Sn6Mn6Y (P6/mmm, hexagonal), uniaxially strained by -1.2% along [0001] by SCAN -> magnetization M 1.3 μB per atom
ordered GaP0.5As0.5 (Pmn21, orthorhombic) by SCAN -> E_f -0.4 eV atom⁻¹
PbNi6Sb (P4/mmm, tetragonal) by MACE-MPA-0 (machine-learned potential) -> K_0 153 GPa
LuCsC2O6 (C2/c, monoclinic), at 20 GPa by PBE+D3(BJ) -> average volume per atom 11 Å³ per atom
cubic ZrO2 (Fm-3m) by DFT (PBEsol) -> K_0 276 GPa; vs experimental value: ZrO2 (cubic, Fm-3m): bulk modulus 239 GPa (film, nanostructure, nanocrystalline, 5-10 nm grains, stabilizer-free, derived from indentation, nanoindentation)
BaSnHf2O6 (Pmm2), -0.8% biaxial strain in the (001) plane by DFT (PBEsol) -> strain energy 1.821 meV per atom, direction-averaged in-plane stress σ_ip (positive for tension) -2.349 GPa
ReLa3O8 (Cmcm, orthorhombic), uniaxially strained by +1% along [100] by DFT (PBEsol) -> average volume per atom 14 Å³ per atom; vs experimental value: unstrained ReLa3O8 (P21/m): volume 13.90 Å³/atom (diffraction)
ordered In0.5Ga0.5SbN2 (Pm, monoclinic) by SCAN -> near-Fermi-level density of states (DOS, window half-width ≈ 0.2 eV) 0.062 states/eV per atom
Zn3TeO6 (R3, rhombohedral), under biaxial strain of -3.6% in the (0001) plane by DFT (PBEsol) -> electron effective mass 0.24 mₑ
Eu2HgBi (Fm-3m) by PET-OMat-S (machine-learned potential) -> E_f -0.7 eV atom⁻¹
CuLaRbO3 (Imm2, orthorhombic), at 6 GPa by PW91 -> near-Fermi-level density of states (DOS, window half-width ≈ 0.2 eV) 0.160 states/eV per atom
Ni4Sc3Ge4 (Immm, orthorhombic) by DFT (PBE) -> a 3.913 angstrom, lattice parameter b 6.623 angstrom, unit-cell parameter c 12.93 angstrom
PdCoFe2 (P4/mmm, tetragonal) by MACE-MPA-0 (machine-learned potential) -> K_0 176 GPa
ordered Ga0.8Al0.2P0.4As0.6 (R3m, rhombohedral), under biaxial strain of +1% in the (0001) plane by DFT (PBEsol) -> calculated band-gap energy 0.8 eV
GeSi2O6 (C222, orthorhombic) by r²SCAN+rVV10 -> calculated band-gap energy 5.0 eV
fcc Ca (Fm-3m, cubic) by PBE+D3 -> average v_F 3.772 10⁵ m/s
Bi3AlSc2 (P-6m2, hexagonal) by DFT (r2SCAN) -> near-Fermi-level density of states (DOS, window half-width ≈ 0.2 eV) 0.311 states/eV per atom
cubic SrF2 by BLYP -> average volume per atom 17 Å³ per atom; vs experimental value: volume 15.54 Å³/atom (diffraction)
SiGe (P63/mmc) by DFT-LDA (remark: doubtful) -> near-Fermi-level density of states (DOS, window half-width ≈ 0.2 eV) 0.327 states/eV per atom
H2MnO2, 2D sheet by DFT (PBEsol) (remark: doubtful) -> lowest zone-centre optic mode frequency (negative when imaginary) 200.5 cm-1
Al3PAsSb (P3m1), +1% uniaxial strain along [11-20] by DFT (PBE) -> strain energy 0.719 meV per atom, uniaxial stress σ (positive in tension) 0.948 GPa
TiPbO3 (Amm2, orthorhombic), under biaxial strain of +1.5% in the (001) plane by GW (G0W0 from PBE) -> calculated direct gap E_g,dir 4.233 eV
ordered In0.5Al0.5YN2 (P3m1, trigonal), P3m1 configuration, 30% heteroatomic pairs by DFT (PBEsol) -> E_f -1.0 eV atom⁻¹
ordered Ge2.5Si0.5N4 (F-43m, cubic), uniaxially strained by +1% along [001] by DFT (PBE) -> calculated direct gap E_g,dir 1.829 eV